Simulation summary

Zr<sub>3</sub>Hf<sub>4</sub>N<sub>8</sub> (C2/m)
functional: r2SCAN
volume: 12.4 Å³ per atom

Ni3GaTe2 (P63/mmc)
functional: r²SCAN+rVV10
volume: 18.1 Å³ per atom

Li<sub>4</sub>Fe(As<sub>3</sub>O<sub>9</sub>)<sub>2</sub>·4H<sub>2</sub>O (P-1)
functional: r²SCAN+U
volume: 11.4 Å³ per atom

YTlSe<sub>2</sub> (R-3m)
functional: r²SCAN+rVV10
volume: 28.6 Å³ per atom

Ti2Te (C2/m)
functional: r2SCAN
volume: 20.7 Å³ per atom

Y4AsTe3 (Cmmm)
functional: r²SCAN+rVV10
volume: 28.0 Å³ per atom

V<sub>2</sub>FeAg<sub>3</sub>O<sub>8</sub> (C2/c)
functional: r²SCAN+U
volume: 12.8 Å³ per atom
experiment: volume = 12.84 Å³/atom (293 K, diffraction)

Y<sub>3</sub>Ge<sub>2</sub> (P4/mbm)
functional: optB86b-vdW
volume: 24.0 Å³ per atom

β-Ni<sub>4</sub>Mo
functional: r2SCAN
volume: 11.3 Å³ per atom
experiment: volume = 11.66 Å³/atom (diffraction)

CoSc<sub>2</sub>GeSi (C2/m)
functional: PBEsol
volume: 16.0 Å³ per atom

Zr<sub>3</sub>Ca<sub>2</sub>O<sub>8</sub> (C2/m)
functional: r2SCAN
volume: 14.3 Å³ per atom

Al<sub>3</sub>FeSr<sub>2</sub>O<sub>8</sub> (P2<sub>1</sub>)
functional: r²SCAN+U
volume: 14.1 Å³ per atom

TiHfSb (I4/mmm)
functional: r2SCAN
volume: 20.1 Å³ per atom

NiMgGe (Pnma)
functional: r²SCAN+rVV10
volume: 14.8 Å³ per atom
experiment: volume = 15.25 Å³/atom (293 K, diffraction)

LaMg2Bi2 (P-3m1)
functional: optB86b-vdW
volume: 30.7 Å³ per atom

SrLa4Al4TiO15 (Pmma)
functional: r2SCAN
volume: 11.1 Å³ per atom